Calculated properties

Within SCAN+rVV10, InFe [P6/mmm] is found to have a cell volume per atom of 18 Å³ per atom. Within r2SCAN, Ga₂AuAgBa [Imm2] is found to have a cell volume per atom of 23 Å³ per atom. FeW₅ [P4/mmm] was studied in LDA, where its cell volume per atom equals 15 Å³ per atom. β-SrCN2 [R-3m] was studied in PBEsol, where its cell volume per atom equals 17 Å³ per atom. Measurements on it find a volume of 17.12 Å³/atom (293 K, diffraction). Within r2SCAN, CrB₄ [Immm] (ε_biax = +0.8% in the (001) plane) is found to have a cell volume per atom of 7 Å³ per atom. Experimentally, unstrained CrB4 (Immm) has a volume of 7.45 Å³/atom (diffraction). Within r2SCAN+rVV10, CoTi₃ [Immm] is found to have a cell volume per atom of 15 Å³ per atom. InGaSSe2 [Cc] was studied in PET-OMat-S (machine-learned potential), where its cell volume per atom equals 28 Å³ per atom. V4Fe3Co3Al2 [I4/mmm] was studied in optPBE-vdW, where its cell volume per atom equals 12 Å³ per atom. Within rev-vdW-DF2, MgTe [P-3m1] is found to have a cell volume per atom of 33 Å³ per atom. When MgTe (P63mc) is measured, the volume is 32.42 Å³/atom (diffraction). Within LDA, CsBrCl₂ [R-3m] is found to have a cell volume per atom of 29 Å³ per atom. Within PET-MAD-S 1.6 (machine-learned potential), Cd4SSeTe2 [R3m] (+0.5% biaxial strain in the (0001) plane) is found to have a cell volume per atom of 31 Å³ per atom. Within HSE06, ZrSi2-type HfGe₂ (ε_biax = +1.5% in the (001) plane) is found to have a cell volume per atom of 18 Å³ per atom. Measurements on unstrained HfGe2 (Cmcm) find a volume of 18.03 Å³/atom (diffraction). GaNi₆Nb [P-6m2] was studied in PBEsol, where its cell volume per atom equals 11 Å³ per atom. Te₂As₂S [R-3m] (at 4 GPa) was studied in rev-vdW-DF2, where its cell volume per atom equals 24 Å³ per atom. Within LDA, Sn₂CaSb [P4/mmm] (ε_biax = -3% in the (001) plane) is found to have a cell volume per atom of 25 Å³ per atom. Rb₄CsI₂Cl₃ [Immm] was studied in PBEsol, where its cell volume per atom equals 42 Å³ per atom. Pd₂HfMg [Fm-3m] was studied in SCAN+rVV10, where its cell volume per atom equals 16 Å³ per atom. Within PBEsol, Hg₂Mg₂SeTe₃ [P-4m2] is found to have a cell volume per atom of 32 Å³ per atom. Within r2SCAN, Cu₂Sc₂Sr₃O₅S₂ [I4/mmm] is found to have a cell volume per atom of 15 Å³ per atom. As measured, it has a volume of 15.42 Å³/atom (diffraction). Within PBEsol, KTiF2Cl2 [P4/mmm] is found to have a cell volume per atom of 21 Å³ per atom. CdPb3Se2STe [Cm] was studied in HSE06, where its cell volume per atom equals 32 Å³ per atom. Within PET-OMat-S (machine-learned potential), CuV₃ [Cmmm] is found to have a cell volume per atom of 13 Å³ per atom. Within PBEsol, Co₂IrTi₃ [P4/mmm] is found to have a cell volume per atom of 13 Å³ per atom. Within PBEsol, In3Ga2Al2As7 [I-4m2] is found to have a cell volume per atom of 25 Å³ per atom. AuCuDy₂ [Fm-3m] was studied in PBEsol, where its cell volume per atom equals 21 Å³ per atom. CaAu2Ge2 [I4/mmm] was studied in HSE06, where its cell volume per atom equals 21 Å³ per atom. Experiment gives it a volume of 20.08 Å³/atom (diffraction). MgGa2GeN4 [I-42m] (-1% uniaxial strain along [001]) was studied in r2SCAN, where its cell volume per atom equals 11 Å³ per atom. RuInAgH₆ [P312] was studied in r2SCAN, where its cell volume per atom equals 10 Å³ per atom. SnGe₂ [P-3m1] (ε_biax = -0.5% in the (0001) plane) was studied in LDA, where its cell volume per atom equals 25 Å³ per atom. Within rev-vdW-DF2, La2Pt2IBr [C2/m] is found to have a cell volume per atom of 32 Å³ per atom. Within PET-OMat-S+D3(BJ) (machine-learned potential), CsAuBr2 [C2/m] is found to have a cell volume per atom of 55 Å³ per atom. Within r2SCAN, CdTi₄ [Fmmm] is found to have a cell volume per atom of 18 Å³ per atom.